First-principles data

- NbSe2Br2 in P-1: r²SCAN+rVV10 mean atomic volume 26.1 Å³ per atom; vs experiment: volume 26.08 Å³/atom (diffraction)
- Sc6Ni16Si7 in Fm-3m: r2SCAN meta-GGA mean atomic volume 12.6 Å³ per atom